DFT results

Within HSE06, Sc₂AuIn (P4/mmm) is found to have a cell volume per atom of 21 Å^3/atom. In₇N₃Sb₄ (R3) (at p = 4 GPa) was studied in PET-OMAD-S (machine-learned potential), where its cell volume per atom equals 23 Å^3/atom. MgTiRuIr (F-43m) (+2% biaxial strain parallel to (111)) was studied in r2SCAN, where its cell volume per atom equals 15 Å^3/atom. KLiZnTe2 (I-4m2) was studied in PET-OMat-S (machine-learned potential), where its cell volume per atom equals 29 Å^3/atom. VMoN₂ (P312) was studied in PBEsol, where its cell volume per atom equals 9 Å^3/atom. Within HSE06+D3(BJ), WNbS2Se2 (P3m1) is found to have a cell volume per atom of 18 Å^3/atom. Within LDA, IrGe₂ (Pnnm) is found to have a cell volume per atom of 17 Å^3/atom. Within PET-OMat-S (machine-learned potential), Hf₂PdAu₃ (P4mm) is found to have a cell volume per atom of 18 Å^3/atom. Mo₃Rh (Pm-3n) was studied in OFR2, where its cell volume per atom equals 15 Å^3/atom. TiRuCN (I-4m2) was studied in PET-MAD-S 1.6 (machine-learned potential), where its cell volume per atom equals 10 Å^3/atom. yttrium orthoaluminate (YAlO₃) (Imma) was studied in HSE06, where its cell volume per atom equals 10 Å^3/atom. Experimentally, YAlO3 (P63/mmc) has a volume of 12.34 Å³/atom (diffraction). Within MS1, TaZnGe₂ (P4/mmm) is found to have a cell volume per atom of 16 Å^3/atom. Within r2SCAN+rVV10+SOC, PbSn₂ZnSe₄ (Cm) is found to have a cell volume per atom of 28 Å^3/atom. InGa3AsSb3 (P3m1) was studied in GAM, where its cell volume per atom equals 32 Å^3/atom. Ba2V2Se2OF2 (I4/mmm) was studied in BEEF-vdW (remark: not the ground state), where its cell volume per atom equals 20 Å^3/atom. Sc₂IrCu (Fm-3m) (+2.4% biaxial strain parallel to (110)) was studied in r2SCAN, where its cell volume per atom equals 17 Å^3/atom. Ba₂HFCl₂ (P-4m2) was studied in optPBE-vdW, where its cell volume per atom equals 24 Å^3/atom. Within PBEsol, Sn2Ge3Se6 (C2) is found to have a cell volume per atom of 24 Å^3/atom. Within HSE06, RhPdZnAl (P4mm) is found to have a cell volume per atom of 14 Å^3/atom. Within r2SCAN, AuIn2 (Fm-3m) (+0.8% uniaxial strain along [111]) is found to have a cell volume per atom of 24 Å^3/atom. Measurements on unstrained AuIn2 (Fm-3m) find a volume of 22.91 Å³/atom (diffraction). Sc₃C (P6₃/mcm) was studied in SevenNet-0 (machine-learned potential), where its cell volume per atom equals 20 Å^3/atom. zinc-blende cadmium sulfide (-1% [001] uniaxial strain) was studied in LAK, where its cell volume per atom equals 27 Å^3/atom. Measurements on unstrained CdS (F-43m) find a volume of 24.81 Å³/atom (diffraction). Within PBEsol, GeSi₃ (Cc) (-1.5% [100] uniaxial strain) is found to have a cell volume per atom of 18 Å^3/atom. Sr₂Cd₄AlInSi₂ (C2) was studied in PBEsol, where its cell volume per atom equals 23 Å^3/atom.